K4Cl3Br in Pmmm, -2.4% biaxial strain in the (010) plane by LAK (remark: doubtful) → m_h* (harmonic average over directions) 0.953 mₑ
wurtzite boron monophosphide by HSE06@PBE → theoretical band gap 1.76 eV; vs observed: BP (zincblende, F-43m): band gap 2.1 eV (300 K)
YNi5 in P6/mmm by GGA-PBEsol → cell volume per atom 13.0 Å³/atom; vs observed: volume 13.65 Å³/atom (diffraction)
Sb2SSeTe in R3m by optB88-vdW → E_form -0.30 eV/atom
B1 indium mononitride by revTPSS → cell volume per atom 12.8 Å³/atom; vs observed: InN (P63mc): volume 15.39 Å³/atom (diffraction)
TiNbSi2 in Pmm2 by GGA-PBEsol → theoretical band gap 0.00 eV
PbSi2Ge3 in I-4m2 by SCAN → theoretical band gap 0.00 eV
TaNbN2 in Pmm2, Pmm2 order with 33% unlike pairs by PET-MAD-S 1.6 (machine-learned potential) → total energy with respect to the Pmm2 configuration with 17% unlike-atom pairs -4.307 meV per atom
InNbZr2H6 in Amm2, at 1.5 GPa by rVV10 → unit cell dimension a 5.866 Å, b lattice parameter 3.209 Å, c lattice constant 11.79 Å, crystallographic density D_x 5.929 g/cm3, mean distance to the closest neighbouring atom 1.975 Å, mean In-site bond distance (CN = 6) 2.341 Å
NbZrN2 in P4/mmm, +2.4% biaxial strain in the (001) plane by r²SCAN → lowest optical-branch frequency at the BZ center (negative for an imaginary mode) 134.9 1/cm
TaWCN in Pm, +3% biaxial strain in the (001) plane by r²SCAN → density of states within about 0.4 eV of the Fermi energy 0.312 states/eV per atom, strain energy E_s 42.70 meV per atom, mean in-plane stress σ_∥ (positive = tensile) 19.96 GPa
W4Ta in Fmmm by PET-OMat-S (machine-learned potential) → G_Hill 115.3 GPa, aggregate Young's modulus Y (VRH) 303.2 GPa, Poisson's ratio (Voigt–Reuss–Hill average) 0.314, polycrystalline P-wave velocity 4.808 km s⁻¹, transverse elastic wave velocity in the polycrystal 2.502 km s⁻¹, θ_D from elastic constants 327.3 K; vs observed: Ta0.20W0.80 (alloy, A2 (bcc), Im-3m): Debye temperature 354 K (calorimetric, low-temperature limit); Ta0.2W0.8 (alloy, Im-3m): Young's modulus 321 GPa (polycrystal, powder metallurgy, read from smoothed curve)
SnSi2 in Imm2 by GGA-PBEsol → crystallographic density D_x 3.971 g/cm3, mean distance to the closest neighbouring atom 2.433 Å, unit cell dimension a 4.094 Å, b lattice parameter 12.29 Å, c lattice constant 5.814 Å, mean Sn-site bond distance (CN = 4) 2.582 Å
Cu3CS in Amm2 by PET-OMat-S (machine-learned potential) → lowest optical-branch frequency at the BZ center (negative for an imaginary mode) 60.82 1/cm
Ge2ScGaTe5 in P3m1 by DFT-LDA → cell volume per atom 26.1 Å³/atom
GaIn3Se4 in P3m1, +2% uniaxial strain along [11-20] by SevenNet-l3i5+D3(BJ) (machine-learned potential) → cell volume per atom 28.7 Å³/atom
SnZnTi4N2 in P-6m2, +1% biaxial strain in the (0001) plane by optB86b-vdW → cell volume per atom 13.8 Å³/atom
Ti2SnSrO6 in P4mm by r²SCAN (remark: doubtful) → m_h* (harmonic average over directions) 0.740 mₑ
Sn5S3Se2 in R-3m by GGA-PBEsol → theoretical band gap 0.00 eV; vs observed: SnS0.60Se0.40 (alloy, Pnma): band gap 1.13 eV (nanostructure, diffuse reflectance)
alpha-Ti in P63/mmc by GGA-PBEsol → lowest optical-branch frequency at the BZ center (negative for an imaginary mode) 126.9 1/cm
Sn2CdMgO6 in R3, at 10 GPa by HSE06@PBE → theoretical E_g^dir 3.753 eV
Y3TaO7 in Cmmm by GGA-PBE → E_form -3.39 eV/atom
GaSc2YN4 in R3m, R3m order with 30% unlike pairs by SevenNet-l3i5 (machine-learned potential) → E_form -1.37 eV/atom
wurtzite indium monophosphide, -1% uniaxial strain along [0001] by GFN1-xTB (tight binding) → cell volume per atom 26.6 Å³/atom; vs observed: unstrained InP (F-43m): volume 25.03 Å³/atom (diffraction)
Sn2HfGeO8 in Cmm2 by DFT-LDA → conduction-band effective mass 0.29 mₑ
Sc2B2SbP3 in Fmm2 by PET-OMat-S (machine-learned potential) → lowest optical-branch frequency at the BZ center (negative for an imaginary mode) 96.83 1/cm
Al2GaInP4 in Cm by SCAN → theoretical E_g^dir 2.057 eV
Zr2SrBaO6 in P4/mmm by GGA-PBE (remark: doubtful) → m_h* (harmonic average over directions) 1.257 mₑ
Bi2SeTe2, sheet by HSEsol → theoretical band gap 1.31 eV
AlB2-type lutetium diboride by GGA-PBEsol → density of states within about 0.2 eV of the Fermi energy 0.290 states/eV per atom, average Fermi velocity 6.879 10⁵ m/s
hafnium zirconate in Pc, +0.8% uniaxial strain along [010] by GGA-PBEsol → d_max from Hf to its first coordination shell 2.232 Å, mean strain normal to the load axis -0.213 %
NbTaY2O8 in P2 by GGA-PBEsol → E_form -3.34 eV/atom